* hexagonal zirconium ditelluride [P63mc], uniaxial strain ∥ [11-20]: +3.6%, transverse dimensions constant: r2SCAN+D3(BJ) (remark: doubtful: the cell may not be fully relaxed) shortest Zr nearest-neighbour distance 2.903 Å, longest Zr–neighbour distance in the first coordination sphere 2.932 Å
* WRu8 [I4/mmm]: r2SCAN meta-GGA DOS near EF (about ±0.2 eV) 1.042 states/eV per atom
* cubic perovskite lead titanate: r2SCAN+rVV10 E_onset (α = 10 μm⁻¹) 3.017 eV, R(589 nm) 24.95 %, real part of the complex refractive index at 589 nm 2.996, extinction coefficient k at 589 nm 0.002, real part of the complex refractive index at 193 nm 2.227, extinction coefficient k at 193 nm 1.636; vs experimental value: PbTiO3 (P4mm): refractive index 2.668 (ceramic, at 633 nm)
* monoclinic BaAg2GeSSe3 [Cm]: r2SCAN meta-GGA volume 26.1 A^3/atom
* cubic Ti3PbO [Pm-3m]: r2SCAN meta-GGA (remark: doubtful) volume 15.5 A^3/atom
* monoclinic KH2PO3Te [Cm]: GW (G0W0@PBE) calculated band gap 5.38 eV
* palmierite-type Ba3Nb2O8 [R-3m]: HSE06+BSE Eb (lowest direct exciton) 1.136 eV, excitation energy of the lowest-lying bright excitonic state 5.216 eV, refractive index n at 589 nm with electron-hole interaction 1.984
* wurtzite cadmium sulfide, under uniaxial strain of +0.5% in the [1-100] direction: PET-OMAD-S (machine-learned potential) volume 24.8 A^3/atom; vs experimental value: unstrained CdS (P63mc): volume 25.12 Å³/atom (diffraction)
* tetragonal SrMg2InGe [I4mm], 4.5 GPa: r2SCAN meta-GGA DOS near EF (about ±0.2 eV) 0.222 states/eV per atom
* MgMnF6 [Fm-3m], spins up-down-up-down: DFT-LDA calculated band gap 1.90 eV
* triclinic C32H34N2O2S2 [P-1], 3 GPa: PET-OMat-S+D3(BJ) (machine-learned potential) (remark: without LO-TO splitting) highest optical phonon frequency at Γ 3194 1/cm
* NbCr2InB4 [Pmmm]: DFT (PBEsol) ΔHf -0.42 eV/atom
* orthorhombic potassium peroxide [Cmce], uniaxial strain ∥ [100]: +1.5%, transverse dimensions constant: r2SCAN meta-GGA electron effective mass m* 1.01 m_0
* rhombohedral ordered Hg0.5Zn0.5S0.5Se0.5 [R3m]: PET-MAD-S 1.6 (machine-learned potential) ΔHf -0.57 eV/atom
* MgCd7S5Se3 [P3m1]: HSE06 hybrid DFT (remark: doubtful: it includes the strain energy of another functional's geometry) ΔHf -0.83 eV/atom
* monoclinic RuCo2Ni2 [C2/m]: r2SCAN meta-GGA (remark: doubtful: two programs disagree under PBEsol) net magnetic moment μ 1.16 μB per atom
* D019 Ti3In, (0001) plane strained biaxially by -1%: SOGGA11 DOS near EF (about ±0.2 eV) 1.059 states/eV per atom, strain energy per atom 3.173 meV per atom, mean in-plane stress σ∥ (positive = tensile) -2.057 GPa
* hexagonal gadolinium trihydride [P63/mmc], (0001) plane strained biaxially by +1%: PET-OMat-S (machine-learned potential) strain energy per atom 1.463 meV per atom, mean in-plane stress σ∥ (positive = tensile) 2.278 GPa
* tetragonal magnesium orthogermanate [I4/mmm], 16 GPa: GLLB-SC calculated smallest valence-to-conduction band gap at the same k-point 7.055 eV; vs experimental value: Mg2GeO4 (spinel, Fd-3m): optical gap 5.1 eV (film, spectroscopic ellipsometry)
* tetragonal VCo2Pt [P4/mmm]: SevenNet-0 (machine-learned potential) ΔHf -0.27 eV/atom
* monoclinic ordered Hf0.5Ti0.5Si0.5Ge0.5 [P21/m], (001) plane strained biaxially by +2.4%, remaining dimensions unchanged: DFT (PBEsol) DOS near EF (about ±0.2 eV) 0.400 states/eV per atom, strain energy per atom 18.98 meV per atom, mean in-plane stress σ∥ (positive = tensile) 7.504 GPa
* monoclinic NiPt2Al4 [C2/m]: SevenNet-0 (machine-learned potential) bulk modulus B 121 GPa
* orthorhombic In2Al2NAs3 [Pmm2]: MS1 DOS near EF (about ±0.2 eV) 0.025 states/eV per atom
* FePSe [P21/c], -1.5% uniaxial strain along [001]: HSE06 hybrid DFT electron effective mass m* 2.43 m_0
* triclinic Pb5GeO8 [P-1]: rev-vdW-DF2 E_onset (α = 10 μm⁻¹) 2.355 eV, R(589 nm) 26.95 %, real part of the complex refractive index at 589 nm 3.159, extinction coefficient k at 589 nm 0.035, real part of the complex refractive index at 193 nm 1.704, extinction coefficient k at 193 nm 1.461
* orthorhombic Sr2Cu3O5 [Cmmm], (010) plane strained biaxially by -1%: r2SCAN meta-GGA longest Sr–neighbour distance in the first coordination sphere 2.632 Å, out-of-plane strain ε⊥ for the (010) orientation 0.776 %
* trigonal SnSi4C [P3m1], (0001) plane strained biaxially by -1%: r2SCAN+rVV10 volume 17.8 A^3/atom
* C2F6Hg2O6S2 [P-1]: DFT-LDA (remark: doubtful) electron effective mass m* 6.26 m_0
* trigonal cobalt metaphosphate [P-31m]: SevenNet-l3i5 (machine-learned potential) (remark: not the ground state) volume 8.7 A^3/atom; vs experimental value: CoP2O6 (C2/c): volume 11.84 Å³/atom (diffraction)
* Zr2VS4Se2 [P3m1]: rev-vdW-DF2 ΔHf -1.22 eV/atom
* rhombohedral Hg2Zn5S5Se2 [R3m]: PET-OMat-S (machine-learned potential) bulk modulus B 58 GPa
* trigonal RuTi2O6 [P312]: TPSS net magnetic moment μ 0.22 μB per atom